Simulation summary

formula, space group, case, measured, functional, remark, result
Ti3CN2, C2/m, "(100) surface, 13.5 Å film", -, DFT (PBEsol), -, surface energy 3.54 J/m²
Ti2MoSi6, C222, "(001) surface, 12.9 Å film", -, r2SCAN meta-GGA, -, mean distance to the nearest neighbour 2.543 Å; distance between the film's outermost nuclei 10.91 Å; shortest distance between two atoms 2.520 Å
TlI, Cmcm, -, "band gap 2.87 eV (single crystal, 2 K, polarised reflectance)", GLLB-SC, -, calculated smallest direct gap 3.497 eV
L12 Ni3Fe, Pm-3m, "(111) surface, 8.2 Å film", -, DFT (PBEsol), -, work function 5.01 eV
D019 Mg3Sn, -, -, -, DFT (PBEsol), -, density of states within about 0.4 eV of the Fermi level 0.425 states/eV per atom
Li3TlTe2Se, P4/mmm, -, -, revPBE, -, formation energy -0.57 eV per atom
Ga2SbBi(1 1 0) slab, I-42d, d_slab = 4.5 Å, -, DFT (PBE), -, surface energy 0.31 J/m²
ordered SnTe0.125S0.375Se0.5, -, free-standing 2D crystal, -, DFT (PBE), -, ionization energy 4.02 eV
W2Mo, Fmmm, -, -, MACE-MPA-0 (machine-learned potential), -, formation energy 0.00 eV per atom
Fe3CoNi2, Pmmm, -, -, MEAM (force field), doubtful: it relaxed to a cell whose proportions differ from the given one's by over 8%, volume 11.5 Å³ per atom
ordered Ta0.25Nb0.75As0.25P0.75, Cm, -, -, DFT (PBE), -, volume 16.4 Å³ per atom
SiO2, P6222, -, "SiO2 (amorphous, fused silica): band gap 8.9 eV", r2SCAN meta-GGA, -, calculated band gap 6.28 eV